According to WC, orthorhombic Cl2Pb has a cell volume per atom of 25.4 Å3/atom. When it is measured, the volume is 25.91 Å³/atom (diffraction).
At the SCAN+rVV10 level, Al5AsGaP5 (space group Pmm2) shows a me* of 0.32 m_0.
At the hybrid DFT (HSE06) level, BiLi3Se4 (space group I4/mmm) shows a density of states N(E) averaged over approximately EF ± 0.2 eV of 0.531 states/eV per atom.
At the GFN1-xTB (tight binding) level, Al7P6Sb (space group Cm) (ε_[010] = +1.5%, uniaxial) shows a cell volume per atom of 22.0 Å3/atom.
According to DFT (LDA), Al3CoGe2Sc3 (space group P-62m) (remark: doubtful: it includes the strain energy of another functional's geometry) has a formation energy from the elements of -0.81 eV/atom.
At the LAK level, Ag5Mg4Ta (space group P4/mmm) shows a calculated energy gap of 0.00 eV.
At the DFT (r2SCAN) level, HgMg2S4Zn (space group Cm) ((010) plane strained biaxially by +1.5%) shows a strong-absorption edge at α = 10 × 10⁴ cm⁻¹ of 2.931 eV, a power reflection coefficient at 589 nm of 19.31 %, a refractive index n (λ = 589 nm) of 2.557, an optical extinction coefficient at a wavelength of 589 nm of 0.153, a refractive index n (λ = 193 nm) of 2.497 and an optical extinction coefficient at a wavelength of 193 nm of 1.539.
At the TPSS level, TiCr2 (space group Fd-3m) (+2.4% uniaxial strain along [111]) (remark: doubtful: the k-mesh, or the interpolation on it, may be too coarse) shows a density of states N(E) averaged over approximately EF ± 0.2 eV of 0.559 states/eV per atom.